| compound | space group | experimental value | theory | remark | formation energy [eV per atom] |
|---|---|---|---|---|---|
| mohite (SnCu$_2$S$_3$) | - | formation enthalpy -263.8 kJ/mol (powder, measured enthalpy of 2CuS + SnS reaction) | r2SCAN+D3 | - | -0.41 |
| InRbS$_2$ | C2/c | - | DFT (r2SCAN) | - | -1.18 |
| EuMg2Sb2 | P-3m1, #164 | - | DFT (PBE) | - | -0.75 |
| CaI$_2$ | P$\bar{3}$m1 | formation enthalpy -533 kJ/mol (hexagonal, 298 K) | B3LYP | it relaxed far from the starting structure | -1.90 |
| BiAgCs$_2$Br$_6$ | Fm$\bar{3}$m | - | DFT (r2SCAN) | - | -1.31 |
| Li2GeO3 | Cmc21 | - | PBE+D3 | - | -2.04 |
| monoclinic WCaSr$_2$O$_6$ | - | - | optB88-vdW | - | -3.13 |
| zircon-type ScPO$_4$ | I4$_1$/amd | - | RPBE | - | -2.68 |